DFT results

VNi2Si2 in I4/mmm by TPSS (remark: doubtful: it includes the strain energy of another functional's geometry) => enthalpy of formation -0.42 eV/atom
IrGe2 in P6/mmm by LAK (remark: doubtful) => mean magnitude of the group velocity on the Fermi surface 5.158 10⁵ m/s
anatase (titanium dioxide) by HSE06 => calculated band gap 3.62 eV; vs observed: band gap = 3.2 eV (anatase)
hexagonal MgSn5 in P-62m by HSE06 (remark: without LO-TO splitting) => top zone-centre optical mode 147 cm-1